Calculated properties

With DFT-LDA, we obtain for zinc aluminate spinel (uniaxial strain ∥ [110]: -2.25%) a mean atomic volume of 9 A^3/atom. Experimentally, unstrained ZnAl2O4 (Fd-3m) has a volume of 9.44 Å³/atom (diffraction).
With SevenNet-0 (machine-learned potential), we obtain for InAlSb2 (space group R3m) a mean atomic volume of 33 A^3/atom.